Compound & Space group & measured & Method & Average volume per atom [Å3/atom] \\
\hline
La$_2$B$_3$N$_3$ & Imm2 & - & DFT (r2SCAN) & 13.1 \\
Sr2(CO3)F2 & Cm & - & DFT (r2SCAN) & 14.5 \\
filled skutterudite CaFe$_4$Sb$_{12}$ & - & - & DFT (r2SCAN) & 22.9 \\
MgGeTe2 & R-3m & - & r²SCAN+rVV10 & 26.5 \\
YRhP & P6$_3$/mmc & - & DFT (r2SCAN) & 18.6 \\
YPdGa$_2$ & Cmcm & - & DFT (r2SCAN) & 18.3 \\
SnI$_2$ & P-3m1 & - & r²SCAN+rVV10 & 40.6 \\
BiAuTe & Pca2$_1$ & - & DFT (r2SCAN) & 30.3 \\
cubic Na$_3$PS$_4$ & - & Na3PS4 (P-421c): volume 21.44 Å³/atom (300 K, diffraction) & DFT (r2SCAN) & 21.2 \\
BeSnF$_4$ & C2/c & - & r²SCAN+rVV10 & 13.4 \\
WMoBC & Cmcm & - & DFT (r2SCAN) & 10.3 \\
Y$_2$ThIrBr$_3$ & P2$_1$/m & - & DFT-PBEsol & 30.2 \\
CaOsB & P4/nmm & - & DFT (r2SCAN) & 21.7 \\
NaNb$_2$S$_4$ & P2/m & - & r²SCAN+rVV10 & 20.1 \\
Cs$_2$Sn$_2$Ge$_2$O$_7$ & P-3m1 & - & DFT (r2SCAN) & 19.5 \\
GeSbS$_2$I & P2$_1$/m & - & r²SCAN+rVV10 & 27.1 \\